Computed values

At the r2SCAN+rVV10 level, Ce3Au3Sb4 (space group I-43d) shows a net spin moment of 0.10 μB/atom.
According to r2SCAN, HfMn10Si2 (space group Cmcm, No. 63) has a net spin moment of 0.32 μB/atom.
According to r2SCAN, MoCr2MnB4 (space group Pmm2, No. 25) has a net spin moment of 0.00 μB/atom.
According to r2SCAN, LiGdOS (space group P4/nmm) has a net spin moment of 0.00 μB/atom.
At the r2SCAN+rVV10 level, NpOBr (space group P4/nmm, No. 129) shows a net spin moment of 0.00 μB/atom.
At the r2SCAN+U level, modified spinel Co2SiO4 shows a net spin moment of 0.00 μB/atom.
According to r2SCAN+U, Na2CdCoO4 (space group I-4, No. 82) has a net spin moment of 0.00 μB/atom.
At the r2SCAN+U level, Ba2EuNpO6 (space group P-1, No. 2) shows a net spin moment of 0.05 μB/atom.
At the r2SCAN level, Sc8BiSb2 (space group C2/m, No. 12) shows a net spin moment of 0.00 μB/atom.
At the r2SCAN level, HfTi6Sn (space group Amm2, No. 38) shows a net spin moment of 0.55 μB/atom.
According to r2SCAN, La2ZnIn (space group Fm-3m, No. 225) has a net spin moment of 0.17 μB/atom.
According to r2SCAN, KAmW2O8 (space group C2/m, No. 12) has a net spin moment of 0.00 μB/atom.
At the r2SCAN+rVV10 level, Pb2CuO2Cl2 (space group I4/mmm) shows a net spin moment of 0.00 μB/atom.
At the r2SCAN level, Ni4As3SeS4 (space group R3, No. 146) shows a net spin moment of 0.08 μB/atom.
In experiments on LaCo2P2 (I4/mmm), the saturation moment per atom is 0.16 μB. At the r2SCAN level, ThCr2Si2-type LaCo2P2 (space group I4/mmm, No. 139) shows a net spin moment of 0.00 μB/atom.
According to r2SCAN+U, Tl2NiInF6 (space group Fm-3m) has a net spin moment of 0.10 μB/atom.
According to r2SCAN, ZnMnTiS4 (space group Imma, No. 74) has a net spin moment of 0.00 μB/atom.
At the r2SCAN+U level, AgCuFe2O4 (space group P-6m2, No. 187) shows a net spin moment of 0.00 μB/atom.
According to r2SCAN+U, Cs4Fe2O5 (space group C2/c, No. 15) has a net spin moment of 0.00 μB/atom.
At the r2SCAN+rVV10 level, FeZr6Cl15 (space group Im-3m, No. 229) shows a net spin moment of 0.05 μB/atom.
At the r2SCAN level, PdAsO4·H2O (space group C2/c, No. 15) shows a net spin moment of 0.00 μB/atom.
According to r2SCAN+rVV10, MnMo6Te6 (space group C2/m) has a net spin moment of 0.37 μB/atom.
According to r2SCAN, Ni15GaAl4 (space group P4/mmm) has a net spin moment of 0.23 μB/atom.
Experimentally, Y3Co8Sn4 (P63mc) has a saturation moment per atom of 0.1693 μB (polycrystal, 2 K, isothermal magnetisation). At the r2SCAN level, Y3Co8Sn4 (space group P63mc) shows a net spin moment of 0.00 μB/atom.